DFT results

spinel LiTi2O4 (No. 227)
functional: DFT-PBE
a-axis length: 8.443 angstrom
measured: a = 8.391 Å (diffraction)

RbBa2P5O15 (Pc), on the r2SCAN structure
functional: an optimally tuned hybrid with spin-orbit coupling
calculated band gap Eg: 9.31 eV

CsCeCdSe3 (No. 63)
functional: DFT-PBEsol
a-axis length: 4.356 angstrom
b lattice parameter: 15.777 angstrom
unit cell dimension c: 11.256 angstrom
measured: a = 4.388, b = 15.758, c = 11.424 Å (153 K, diffraction, on the paper's own axes)

sulvanite Cu3VS4, r2SCAN-optimized structure
functional: an optimally tuned hybrid with spin-orbit coupling
calculated band gap Eg: 2.18 eV
measured: band gap = 1.3 eV (infrared absorption edge)

MnP-type RhGe
functional: rev-vdW-DF2
a-axis length: 5.677 angstrom
b lattice parameter: 3.349 angstrom
unit cell dimension c: 6.422 angstrom
measured: a = 5.7, b = 3.25, c = 6.48 Å (diffraction, on the paper's own axes)

CdTe
functional: vdW-DF-cx
bulk modulus B0: 40 GPa
measured: bulk modulus = 42 GPa (zincblende, powder, high-pressure XRD)

KEuSiS4 (No. 4)
functional: DFT-HSE06
a-axis length: 6.535 angstrom
b lattice parameter: 6.688 angstrom
unit cell dimension c: 8.675 angstrom
beta: 106.87 deg

Ni
functional: DFT-r2SCAN
longitudinal sound velocity: 6.30 km/s
transverse acoustic velocity: 3.45 km/s
θD: 517 K
measured: longitudinal speed of sound = 6.04 km/s (polycrystal, 295 K), transverse speed of sound = 3.13 km/s (polycrystal), Debye temperature = 390 K (bulk value)

rutile RuO2
functional: DFT-HSE06
V/N: 10.4 A^3/atom
measured: volume = 10.46 Å³/atom (diffraction)

antifluorite Be2B
functional: r²SCAN0
effective isotropic shear modulus μ: 104 GPa
orientation-averaged Young's modulus: 253 GPa
ν_iso: 0.221
c11: 246 GPa
c12: 104 GPa
c13: 104 GPa
measured: shear modulus = 123 GPa (ceramic, ultrasonic velocity)

Cs2W3O9(TeO3) (No. 173)
functional: BEEF-vdW
a-axis length: 7.434 angstrom
unit cell dimension c: 13.055 angstrom
measured: a = 7.328, c = 12.408 Å (296 K, diffraction)

NaAl11O17 (P63/mmc)
functional: HSEsol
V/N: 10.4 A^3/atom
measured: volume = 10.53 Å³/atom (diffraction)

YNi2B2C (No. 139)
functional: MS2
V/N: 10.7 A^3/atom

demicheleite-(Br) (BiSBr)
functional: vdW-DF3-opt2
V/N: 27.1 A^3/atom
measured: volume = 26.00 Å³/atom (diffraction)

beta-FeB
functional: optB88-vdW
c33: 496 GPa
c44: 195 GPa
c66: 180 GPa

ferrite (Fe)
functional: r²SCAN+D4
bulk modulus B0: 180 GPa
measured: bulk modulus = 168 GPa